Computed values

## NiS (space group Fm-3m, no. 225)
PBE results
V/N: 13.2 Å³ per atom
measured: NiS (R3m): volume = 14.02 Å³/atom (diffraction)